DFT results

| Crystal | Symmetry | System | Functional | Remark | Result | measured |
|---|---|---|---|---|---|---|
| La4Sc | R-3m | at 0.5 GPa | HSE03 | - | calculated electronic band gap 0.00 eV | - |
| Pt2CuSi | P4/mmm | - | r²SCAN | - | ρ 14.58 g/cm^3; ⟨dNN⟩ 2.574 angstrom; unit cell dimension a 2.858 angstrom; c-axis length 6.715 angstrom; ⟨dNN⟩ (Pt site, 13-fold coordination) 2.729 angstrom | - |
| SrCu4P2 | R-3m | - | MACE-MPA-0 (machine-learned potential) | - | shear modulus (VRH average) 30.22 GPa; Young's modulus (Voigt–Reuss–Hill average) 81.05 GPa; second-order elastic constant C11 160.7 GPa; second-order elastic constant C12 81.82 GPa; second-order elastic constant C13 41.83 GPa; second-order elastic constant C33 128.1 GPa | - |
| Heusler NbNi2Sn | - | - | PBEsol | - | D(E) averaged from about 0.2 eV below to about 0.2 eV above EF 0.590 states/eV per atom; ⟨vF⟩ 3.978 10⁵ m/s; direction-averaged Drude plasma frequency 4.449 eV; ρ0λ averaged over transport directions 10.90 10⁻¹⁶ Ω m² | - |
| B1 InP | - | -1% biaxial strain in the (110) plane | vdW-DF-C09 | - | calculated electronic band gap 0.00 eV | unstrained InP (phase not stated): band gap = 1.4 eV (77 K, optical) |
| Ru2Si | Fm-3m | at 4 GPa | LDA | - | calculated electronic band gap 0.00 eV | - |
| CaCu4P2 | R-3m | - | HSE06 | - | D(E) averaged from about 0.2 eV below to about 0.2 eV above EF 0.105 states/eV per atom | - |
| HfZr4WN6 | P3m1 | - | PBEsol | without LO-TO splitting | maximum zone-center phonon frequency (no LO-TO splitting) 646 cm-1 | - |
| ordered MgS0.8Te0.2 | I-4 | - | LDA | - | mean atomic volume 24.2 Å³ per atom | - |
| β-Al2TiO5 | Cmcm | +1.2% uniaxial strain along [010] | PBEsol | - | calculated Eg^dir 3.295 eV | - |
| Mo5W3 | P4/mmm | - | PBEsol | - | D(E) averaged from about 0.2 eV below to about 0.2 eV above EF 0.502 states/eV per atom | - |
| Ca2Mg2SiGe | Pmc21 | - | r²SCAN | - | elastic Debye temperature θD 456.8 K | - |
| ZrNiAgAl | P-3m1 | - | LDA | - | mean atomic volume 15.8 Å³ per atom | - |
| ordered NiGe0.5Si0.5 | Pmn21 | - | PBEsol | - | K0 169 GPa | - |
| B4N3P | Cm | - | HSE06 | - | calculated electronic band gap 1.87 eV | - |
| Ga2AlP2Sb | I-4m2 | - | PET-OMAD-S (machine-learned potential) | - | shear modulus (VRH average) 35.64 GPa; Young's modulus (Voigt–Reuss–Hill average) 90.95 GPa; second-order elastic constant C11 121.3 GPa; second-order elastic constant C12 30.91 GPa; second-order elastic constant C13 51.38 GPa; second-order elastic constant C33 99.30 GPa | - |
| O1-NiO2 | P-3m1 | +0.8% uniaxial strain along [1-100] | HSE06+D3 | without LO-TO splitting | maximum zone-center phonon frequency (no LO-TO splitting) 707 cm-1 | - |
| La2NiGe3 | Pmm2 | - | PBEsol+DMFT | - | largest paramagnetic-state d-shell local moment at long times 0.048 μ_B; largest instantaneous d-shell moment m_inst 0.988 μ_B; quasi-particle mass in units of the bare band mass 1.080 | - |
| PtAu2Zn | P4/mmm | - | PBEsol | - | elastic Debye temperature θD 248.4 K | - |
| Fe5Al3 | Im-3m | - | HSE06 | - | calculated electronic band gap 0.00 eV | - |
| Li2BaTiO4 | I-42m | -0.75% uniaxial strain along [001] | PET-OMAD-S (machine-learned potential) | - | E(ε) − E(0) 0.180 meV atom⁻¹; σ (uniaxial, tension positive) -0.600 GPa | - |
| TaNi2Cu | I-4m2 | - | PBEsol | - | K0 226 GPa | - |
| BeZn3SSe3 | P3m1 | - | r²SCAN | - | ΔHf -0.87 eV atom⁻¹ | - |
| Al3SiCN3 | Pm | - | r²SCAN | - | ρ 3.259 g/cm^3; ⟨dNN⟩ 1.849 angstrom; unit cell dimension a 4.993 angstrom; lattice parameter b 3.097 angstrom; c-axis length 5.373 angstrom; β (conventional cell) 90.40 deg | - |
| Sc3Ga | Pm-3m | - | TPSS | - | mean atomic volume 20.6 Å³ per atom | - |
| Hf2BSe MAX phase | - | on the lattice of Hf2CSe | PBEsol | - | intrinsic resistivity at 300 K 24.5 μΩ-cm | - |
| Ga2Al3P3Sb2 | R3m | - | PBEsol | - | ΔHf -0.28 eV atom⁻¹ | - |
| LuAgO | P4/nmm | - | MACE-MPA-0 (machine-learned potential) | without LO-TO splitting | maximum zone-center phonon frequency (no LO-TO splitting) 498 cm-1 | - |
| TaNbCo3Cu | R3m | -1.5% biaxial strain in the (0001) plane | PBEsol | - | D(E) averaged from about 0.2 eV below to about 0.2 eV above EF 1.224 states/eV per atom; E(ε) − E(0) 8.449 meV atom⁻¹; mean in-plane stress σ∥ (positive = tensile) -7.403 GPa | - |
| Pt5AuIn2 | I4/mmm | - | r²SCAN | - | mean atomic volume 16.5 Å³ per atom | - |
| K2AlF5 | P4/mmm | - | optB88-vdW | - | mean atomic volume 16.3 Å³ per atom | volume = 16.45 Å³/atom (diffraction) |
| Hf2GeTiO8 | Cmm2 | - | r2SCAN+D3(BJ)-ATM | - | calculated electronic band gap 2.63 eV | - |